Task: estimate the DFT-r2SCAN result for Zn2NCl in I-42d.
Answer: net magnetic moment 0.00 μB per atom

Task: estimate the DFT-r2SCAN result for CaMg$_{3}$Ge$_{4}$P$_{8}$ in P$\bar{4}$, tetragonal.
Answer: net magnetic moment 0.00 μB per atom

Q: What does r2SCAN+rVV10 give for Cs$_{2}$NiI$_{4}$ in P4/mmm, tetragonal?
A: The density is 4.07 g/cm³, the energy above competing phases is 150 meV/atom and the cohesive energy is 2.78 eV/atom.

Q: What does r2SCAN, for the best-conducting or the mean polarisation give for NaSrHg$_{2}$ in Amm2, orthorhombic?
A: The energy of the lowest plasmon for the best-conducting or the mean polarisation is 3.06 eV.

Q: What does DFT-r2SCAN give for Cr$_{4}$AlB$_{4}$ in Immm, orthorhombic?
A: The density is 5.80 g/cm³, the energy above competing phases is -11 meV/atom, the cohesive energy is 5.12 eV/atom and the states at Fermi level is 0.32 per eV per atom.

Task: estimate the Boltzmann equation in PET-MAD, on a structure that the potential relaxed and DFT didn't result for Cs$_{2}$BaCdSb$_{2}$ in Pmc2$_{1}$, orthorhombic (temperature: 300).
Answer: mean lattice thermal conductivity at 300 K by the Boltzmann equation in a learned potential 0.33 W/(m K), lattice thermal conductivity in its best direction at 300 K by the Boltzmann equation in a learned potential 0.45 W/(m K), lattice thermal conductivity in its worst direction at 300 K by the Boltzmann equation in a learned potential 0.23 W/(m K), ratio of the best direction's lattice thermal conductivity to the worst's at 300 K by the Boltzmann equation in a learned potential 1.95, mean lattice thermal conductivity with one isotope of each element at 300 K by the Boltzmann equation in a learned potential 0.33 W/(m K) and mean width of the phonons, as a share of their frequency, at 300 K by the Boltzmann equation in a learned potential 7.8 %

Q: What does DFT-r2SCAN give for LiGe$_{2}$ in Cmcm, orthorhombic?
A: The volume is 17.1 Å³ per atom.

Q: What does PBEsol, Reuss's bound at 300 K give for Y3Th2CoC2 in Pmmm?
A: The Reuss bulk modulus at 300 K by PBEsol is 68 GPa.

Task: estimate the DFT-r2SCAN result for ZrZnAl in Imma, orthorhombic.
Answer: density 5.97 g/cm³, energy above competing phases -5 meV/atom, cohesive energy 4.10 eV/atom and states at Fermi level 0.48 per eV per atom

Q: What does DFT-r2SCAN give for Ba$_{3}$Nb$_{6}$Si$_{4}$O$_{26}$ in P31m, trigonal?
A: The volume is 14.2 Å³ per atom.
As measured, Ba3Nb6Si4O26 (P-62m) has a volume of 14.04 Å³/atom (diffraction).

Task: estimate the PET-OMAD, Reuss's bound at 300 K (on a structure that the potential relaxed and DFT didn't) result for W$_{4}$ReP$_{4}$ in I4/m, tetragonal.
Answer: Reuss bulk modulus at 300 K by a learned potential 200 GPa

Q: What does DFT-r2SCAN give for Hf$_{2}$MoB$_{6}$ in R$\bar{3}$m, rhombohedral?
A: The net magnetic moment is 0.00 μB per atom.

Task: estimate the DFT-r2SCAN result for MgPdAl$_{2}$ in Cmcm, orthorhombic.
Answer: net magnetic moment 0.00 μB per atom

Q: What does r2SCAN+rVV10 give for Sn2Sb2Se5 in C2/m?
A: The density is 5.78 g/cm³, the energy above competing phases is 63 meV/atom, the cohesive energy is 3.20 eV/atom and the states at Fermi level is 0.01 per eV per atom.

Q: What does r2SCAN+rVV10 give for B2 VRu (non-spin-polarized)?
A: The volume is 13.2 Å³ per atom.
In experiments on VRu (Pm-3m), the volume is 13.37 Å³/atom (diffraction).

Q: What does DFT-r2SCAN give for LiSrBr$_{3}$ in Cmcm, orthorhombic (remark: without LO-TO splitting)?
A: The highest zone-center phonon frequency is 318 cm⁻¹.